1. hexagonal K1 La1 O2 [P6_3/mmc, hexagonal]: the RPA on the volume (on r²SCAN's orbitals) volume by the RPA 18.62 Å³ per atom; vs experiment: K1 La1 O2 (R-3m): volume = 18.49 Å³/atom (diffraction)
2. monoclinic Ge1 N4 Si2 [P2_1/m, monoclinic]: the RPA on the volume (on r²SCAN's orbitals) volume by the RPA 11.03 Å³ per atom